Calculated properties

orthorhombic WAs (Cmcm), -1.5% (001) biaxial strain | hybrid DFT (HSE06) | calculated electronic band gap: 0.0 eV
zinc-blende CdS, +1.5% shear, axes [110] and [001] | r²SCAN+D4 | calculated electronic band gap: 1.5 eV; vs expt.: unstrained CdS (cubic, F-43m): band gap = 2.41 eV
trigonal Hf2Sn3Te10 (P-3m1), +1% (0001) biaxial strain | HSE06+D3(BJ) | calculated electronic band gap: 0.0 eV
orthorhombic WTaSe4 (Cmm2) | DFT-LDA | calculated electronic band gap: 0.0 eV
trigonal ordered Mg0.5Zn0.5Se (P3m1), +4.5% uniaxial deformation along [0001] | vdW-DF-C09 | calculated electronic band gap: 1.6 eV
Mn3ZnGe2 (P6/mmm) | HSE03 | calculated electronic band gap: 0.0 eV
monoclinic GaVO4 (P2/c) | PBEsol+DMFT | calculated electronic band gap: 2.3 eV
rhombohedral Cu2Zn3Ga3 (R32), lattice parameters set to Ag2Zn3Ga3 values | SG4 | calculated electronic band gap: 0.0 eV
monoclinic SnGa4S7 (Pc) | hybrid DFT (HSE06) | calculated electronic band gap: 3.3 eV; vs expt.: band gap = 3.1 eV (monoclinic)
trigonal Mo2Re2S7Se (P3m1), at a pressure of 0.5 GPa | HSE12s+SOC | calculated electronic band gap: 0.0 eV
tetragonal Ta8Ru (I4/mmm) | DFT (PBEsol) | calculated electronic band gap: 0.0 eV
rhombohedral NbSn2S3Se3 (R3), at a pressure of 4 GPa | hybrid DFT (HSE06) | calculated electronic band gap: 0.0 eV
orthorhombic W2Co3PtNi2 (Pmm2) | r²SCAN+rVV10 | calculated electronic band gap: 0.0 eV
ScTi2BiO6 (I4mm) | PBEsol+DMFT | calculated electronic band gap: 0.0 eV
Sr3Pd (P6322) | hybrid DFT (HSE06) | calculated electronic band gap: 0.0 eV
orthorhombic UBi2 (Pnma) | hybrid DFT (HSE06) | calculated electronic band gap: 0.0 eV; vs expt.: UBi2 (P4/nmm): band gap = 0 eV (a metal, no gap)